DFT results

We ran r2SCAN on Ga2InN12Sc8Y (C2/m, No. 12) and found that its formation enthalpy is -1.58 eV/atom.
We ran r2SCAN+rVV10 on O6Pb2SnTi (P4/mmm, No. 123) and found that its volume per atom is 12.7 Å³ per atom.
When GePb (F-43m, No. 216) (at p = 4 GPa) is calculated with LDA, the DOS at EF is 0.129 states/eV per atom.
When PbSc2Te4 (R-3m, No. 166) is calculated with r2SCAN+rVV10 (remark: without LO-TO splitting), the highest phonon wavenumber at q = 0 (without LO–TO splitting) is 240 cm⁻¹.
As measured, BaZrO3 (cubic perovskite, Pm-3m) at ambient pressure has a static permittivity of 40 (ceramic, 10 K, dielectric spectroscopy). When cubic BZO (at p = 3 GPa) is calculated with LDA, the static dielectric constant κ is 54.7.
When AlEuPtZn2 (Imm2, No. 44) is calculated with MACE-MPA-0 (machine-learned potential), the modulus of rigidity (Hill average) is 22.29 GPa and the aggregate Young's modulus Y (VRH) is 60.02 GPa.
Measurements on LaNbO4 (monoclinic fergusonite, C2/c) find a band gap of 4.35 eV (powder, UV-vis diffuse reflectance). When LaNbO4 (lanthanum orthoniobate) (P-4m2, No. 115) is calculated with HSE03, the calculated Eg (direct) is 3.218 eV.
When AgScO2 (I41/amd) is calculated with MACE-MPA-0+D3(BJ) (machine-learned potential), the formation enthalpy is -2.25 eV/atom.
We ran PBE on AlGaN2 (P3m1, No. 156) (-2.25% strain along [0001], no Poisson relaxation) (remark: without LO-TO splitting) and found that its highest phonon wavenumber at q = 0 (without LO–TO splitting) is 714 cm⁻¹.
We ran revTPSS on Hg2STe (P4/mmm, No. 123) (at p = 1 GPa) and found that its calculated band gap Eg is 0.00 eV.
When Al2Ga2InP5 (R3m, No. 160) is calculated with PBE, the hole effective mass mh* harmonically averaged over directions is 0.297 m_e.
When HfGe2TiO8 (C2/m) (+1% biaxial strain in the (010) plane) is calculated with PET-OMat-S (machine-learned potential), the strain energy is 2.227 meV atom⁻¹ and the average in-plane stress (tensile positive) is 3.245 GPa.
We ran PET-OMat-S (machine-learned potential) on CNTiW (R3m, No. 160) and found that its C44 is 136.3 GPa, its ν_VRH is 0.300, its polycrystalline longitudinal sound velocity is 6.705 km/s, its transverse sound velocity vt of the polycrystalline aggregate is 3.583 km/s and its θD from elastic constants is 549.5 K.
When HfN2OTi (Cm, No. 8) is calculated with MACE-MPA-0 (machine-learned potential), the frequency of the lowest Γ-point optical mode (negative values denote imaginary frequencies) is 35.95 cm⁻¹.
We ran r2SCAN on half-Heusler BiFeNb and found that its calculated band gap Eg is 0.84 eV.
We ran PET-OMAD-S (machine-learned potential) on As5In6P (P3m1, No. 156) (remark: without LO-TO splitting) and found that its highest phonon wavenumber at q = 0 (without LO–TO splitting) is 310 cm⁻¹.